Simulation summary

| formula | symmetry | system | functional | result | measured |
|---|---|---|---|---|---|
| Li$_2$Mo$_6$P$_3$Cl$_3$ | Pm | neutral Cl on the Mo site (Cl$_\text{Mo}$) (site 2 of 6), relative to the pure elements, supercell of 28 atoms | PBE+D3(BJ) | defect formation enthalpy ΔH$_f$ 1.39 eV | - |
| zinc-blende GaP | F-43m | - | DFT (PBEsol) | mean atomic volume 20.1 Å^3/atom | volume = 20.24 Å³/atom (diffraction) |
| ScAlN$_2$ | P4/mmm | - | DFT (r2SCAN) | computed energy band gap 1.13 eV | - |
| TiSiGe | F222 | (110) surface, 8.4 Å film | DFT (PBE) | vacuum work function 3.79 eV | - |